{"compound": "SnBiTlHgBr4", "space_group": "No. 8", "method": "SG4", "remark": "doubtful: it relaxed to a cell whose proportions differ from the given one's by over 8%", "calculated smallest direct gap [eV]": 0.836}
{"compound": "Ga", "space_group": "R-3m", "system": "at 2 GPa", "experiment": "Ga (Cmce) at ambient pressure: highest zone-centre phonon 246 cm⁻¹ (Raman scattering)", "method": "r2SCAN", "remark": "without LO-TO splitting", "highest zone-center phonon frequency [cm⁻¹]": 299}
{"compound": "InGa2B2Sb5", "space_group": "R3m", "method": "PET-OMAD-S (machine-learned potential)", "remark": "without LO-TO splitting", "highest zone-center phonon frequency [cm⁻¹]": 536}
{"compound": "MoLaN3", "space_group": "No. 40", "system": "on the lattice of YMoN3", "method": "PBEsol", "lowest optical phonon at the zone centre (negative if imaginary) [cm⁻¹]": 32.52}
{"compound": "ordered Mg0.5Zn0.5S", "space_group": "No. 26", "method": "r2SCAN", "calculated smallest direct gap [eV]": 3.321}
{"compound": "ZrSe2Br2", "space_group": "No. 12", "system": "-2.4% biaxial strain in the (001) plane", "method": "DD-RSH-CAM+SOC", "calculated band gap [eV]": 2.50}
{"compound": "WNb3Ta2", "space_group": "No. 166", "method": "r2SCAN", "lowest optical phonon at the zone centre (negative if imaginary) [cm⁻¹]": 116.5}
{"compound": "Ga2AuCuS4", "space_group": "No. 82", "method": "r2SCAN+rVV10", "hole mass (harmonic mean over directions) [m_e]": 0.424}
{"compound": "OsK2O2Br3Cl", "space_group": "No. 42", "method": "HSE06", "formation energy [eV per atom]": -1.22}
{"compound": "rhombohedral graphite (C)", "space_group": "R-3m", "system": "+3.38% shear strain between [1-100] and [11-20]", "method": "optB88-vdW", "energy relative to the unstrained cell [meV/atom]": 13.80, "shear stress [GPa]": 14.93}
{"compound": "ZnIr2Y3", "space_group": "No. 123", "method": "r2SCAN+D3(BJ)-ATM", "formation energy [eV per atom]": -0.75}
{"compound": "ordered In0.6Ga0.2Al0.2As", "space_group": "No. 44", "method": "r2SCAN", "remark": "without LO-TO splitting", "highest zone-center phonon frequency [cm⁻¹]": 357}
{"compound": "GaZn2NaO4", "space_group": "No. 121", "method": "LDA", "volume [Å³ per atom]": 11.8}
{"compound": "Mo2Ta2CN", "space_group": "No. 6", "method": "PET-OMAD-S (machine-learned potential)", "shear modulus (Hill average) [GPa]": 113.7, "Young's modulus (Hill average) [GPa]": 298.4, "Poisson's ratio (Hill average)": 0.312, "longitudinal speed of sound in a polycrystal [km/s]": 5.748, "transverse speed of sound in a polycrystal [km/s]": 3.002, "elastic Debye temperature [K]": 428.3}
{"compound": "ScPtNi2", "space_group": "P4/mmm", "system": "at 10 GPa", "method": "HSE12", "lowest optical phonon at the zone centre (negative if imaginary) [cm⁻¹]": 163.3}
{"compound": "ordered ZnSn0.5Si0.5N2", "space_group": "No. 82", "system": "-2% biaxial strain in the (001) plane", "method": "r2SCAN", "lattice constant a [Å]": 4.497, "lattice constant c [Å]": 9.135, "density [g/cm³]": 5.997, "mean distance to the nearest neighbour [Å]": 1.857, "shortest distance from Si to its first shell of neighbours [Å]": 1.750, "longest distance from Si to its first shell of neighbours [Å]": 1.750}
{"compound": "Pb2SrS3", "space_group": "P-3m1", "method": "PET-OMAD-S (machine-learned potential)", "remark": "without LO-TO splitting", "highest zone-center phonon frequency [cm⁻¹]": 236}
{"compound": "HgRb2GeSe4", "space_group": "No. 121", "method": "HSE06", "calculated band gap [eV]": 2.56}
{"compound": "germanium(II) telluride (GeTe)", "space_group": "No. 156", "experiment": "GeTe (R3m): optical gap 0.8 eV (crystalline, approximate absorption edge, probably Burstein-shifted above the true gap)", "method": "HSE06", "remark": "doubtful", "calculated band gap [eV]": 0.23}
{"compound": "RhW", "space_group": "No. 51", "system": "+1.2% biaxial strain in the (010) plane", "method": "PET-OMat-S (machine-learned potential)", "remark": "without LO-TO splitting", "highest zone-center phonon frequency [cm⁻¹]": 196}
{"compound": "Au2Ti", "space_group": "No. 139", "method": "PBEsol", "remark": "without LO-TO splitting", "highest zone-center phonon frequency [cm⁻¹]": 228}
{"compound": "Lu2OSeF2", "space_group": "R-3m", "method": "PBEsol", "formation energy [eV per atom]": -3.30}
{"compound": "InCu3", "space_group": "No. 139", "method": "HSE06", "volume [Å³ per atom]": 14.3}
{"compound": "In4NiRh2", "space_group": "No. 139", "method": "SevenNet-0 (machine-learned potential)", "shear modulus (Hill average) [GPa]": 24.30, "Young's modulus (Hill average) [GPa]": 68.03, "elastic constant C11 [GPa]": 129.9, "elastic constant C12 [GPa]": 102.2, "elastic constant C13 [GPa]": 103.7, "elastic constant C33 [GPa]": 141.8}
{"compound": "Ag2CuSc", "space_group": "No. 99", "method": "PBEsol", "bulk modulus [GPa]": 109}
{"compound": "antimony sesquioxide (Sb2O3)", "space_group": "No. 14", "system": "-2.4% biaxial strain in the (010) plane", "experiment": "unstrained Sb2O3 (Pccn): highest zone-centre phonon 683 cm⁻¹ (by Raman scattering)", "method": "r2SCAN+D3(BJ)", "remark": "doubtful: it relaxed to a cell whose proportions differ from the given one's by over 8%; without LO-TO splitting", "highest zone-center phonon frequency [cm⁻¹]": 700}
{"compound": "PtTi2S3Se3", "space_group": "No. 156", "method": "r2SCAN+rVV10", "remark": "doubtful: the gap is so narrow that the bands may be crossed or inverted", "calculated smallest direct gap [eV]": 0.323}
{"compound": "ordered In0.75Al0.25Sb0.75As0.25", "space_group": "No. 25", "method": "revTPSS", "remark": "doubtful: it includes the strain energy of another functional's geometry", "formation energy [eV per atom]": -0.07}
{"compound": "dolomite-type MgSrC2O6", "method": "r2SCAN", "mean electron effective mass [electron masses]": 1.48}
{"compound": "Ga4Pd4NbZr3", "space_group": "No. 8", "method": "PBEsol", "density of states within about 0.4 eV of the Fermi level [states/eV per atom]": 0.681, "shear modulus (Hill average) [GPa]": 44.22, "Young's modulus (Hill average) [GPa]": 121.0, "highest zone-centre vibration of the computed cell [cm⁻¹]": 237.8, "energy of mixing from NbPdGa and ZrPdGa in the I4mm structure [meV/atom]": 10.29, "Poisson's ratio (Hill average)": 0.368}
{"compound": "ordered Mg0.5Zn0.5KH2F", "space_group": "No. 139", "method": "LDA", "remark": "doubtful: it includes the strain energy of another functional's geometry", "energy of mixing from MgK2ZnF6 and MgK2ZnH6 in the Fm-3m structure [meV/atom]": -0.397}
{"compound": "hexagonal MnCoGe", "space_group": "P63/mmc", "system": "+1.6% biaxial strain in the (10-10) plane", "method": "HSE06", "calculated band gap [eV]": 0.00}